Computed values

With r²SCAN, we obtain for tetragonal Cu3AsS4 in I-42m a color coordinate L* of 62, a CIE a* of 1, a yellowness (b*) of -3 and a C* of 3.
Calculations on Cs2Pb(TeO3)2 in R-3m with r²SCAN yield a cesium 5p occupation number per atom of 6.0, a barycentre of the filled part of the Cs 5p band referenced to the valence band edge Ev of -7.21 eV, a lead 6s occupation number per atom of 1.9, a barycentre of the filled part of the Pb 6s band referenced to the valence band edge Ev of -5.64 eV, a lead 6p occupation number per atom of 0.9 and a barycentre of the filled part of the Pb 6p band referenced to the valence band edge Ev of -3.33 eV.
Calculations on paracostibite (CoSbS) with r²SCAN shifted to the HSE06 gap yield a RI (long-wavelength limit) of 4.14, an ε_inf of 17.1, a 589 nm refractive index of 5.60, a birefringence Δn at long wavelengths of 0.052, a birefringence at 589 nm of 0.746 and a photon energy at which the direct absorption coefficient reaches 1 μm⁻¹ of 1.56 eV.
Calculations on cubic Cs4PtH6 in Im-3m with r²SCAN+rVV10 yield an interband ε2 at 3 eV of 0.82 and an interband ε2 at 5 eV of 0.86.
Calculations on monoclinic Y4PtTeSe2 in P2/m with r²SCAN+rVV10 yield an interband ε2 at 0.5 eV of 42, an interband ε2 at 0.75 eV of 28, an interband ε2 at 1 eV of 14, an interband ε2 at 1.25 eV of 8.2, an interband ε2 at 1.5 eV of 5.0 and an interband ε2 at 2 eV of 5.2.
Calculations on rhombohedral SrGa2O(BO3)2 in R32 with r²SCAN + spin-orbit coupling yield a r2SCAN gap with SOC of 4.53 eV.
Calculations on cubic DyCu3Mn4O12 in Im-3 with r²SCAN+U yield a mean Bader basin volume V_Bader of Dy of 12.1 Å^3, a mean Bader basin volume V_Bader of Cu of 9.4 Å^3, a mean Bader basin volume V_Bader of Mn of 6.7 Å^3 and a mean Bader basin volume V_Bader of O of 10.3 Å^3.
With r²SCAN, we obtain for rhombohedral SrPt3 in R-3m a modulus of rigidity of 62.2 GPa, a Young's modulus E of 164 GPa, a Poisson ratio of 0.32, a ρ of 14.5 g/cm3, a bulk modulus (K) of 150 GPa and a universal elastic anisotropy (AU) of 0.23.
Calculations on orthorhombic LaNbNi10 in Pmmm with r²SCAN yield an atomic volume of 13.0 Å3/atom.
Calculations on tetragonal ScZr2AlN in P4/mmm with r²SCAN yield an atomic volume of 17.4 Å3/atom.
Calculations on monoclinic C13H10I2N2O in C2/c with r²SCAN+rVV10 yield a formation energy relative to the convex hull of 269 meV atom⁻¹, an atomisation energy per atom of 5.02 eV atom⁻¹, a ρ of 2.39 g/cm3 and a formation energy with SOC of -0.058 eV atom⁻¹.
Calculations on Cu2CrO4 in Fd-3m with r²SCAN+U yield a DOS spin polarization at EF of -100 %.
Calculations on hexagonal MgMoB4 in P6/mmm with r²SCAN yield an unscreened intraband plasma energy of 5.04 eV, a smallest eigenvalue of the unscreened plasma frequency tensor of 3.31 eV, a −ε′/ε″ (633 nm) of 0.22, a solar absorptance αs (opaque) of 41 %, a visible light transmission (VLT) through a 10 nm film of 31 % and a hyperbolic bandwidth of 0.00 eV.
With r²SCAN+rVV10, we obtain for triclinic C2H14F4O5SZr in P-1 an atomic volume of 9.1 Å3/atom. In experiments on it, the volume is 9.93 Å³/atom (293 K, diffraction).
With r²SCAN, we obtain for orthorhombic Y2Zn2Ga3 in Cmcm a reflectance at 450 nm of 57 %, a reflectance at 550 nm of 57 %, a reflectance at 633 nm of 54 % and a reflectance at 650 nm of 53 %.
With r²SCAN+U+rVV10, we obtain for Cs2KCrBr6 in Fm-3m a mean Bader basin volume V_Bader of Cs of 40.7 Å^3, a mean Bader basin volume V_Bader of K of 19.2 Å^3, a mean Bader basin volume V_Bader of Cr of 10.0 Å^3 and a mean Bader basin volume V_Bader of Br of 39.0 Å^3.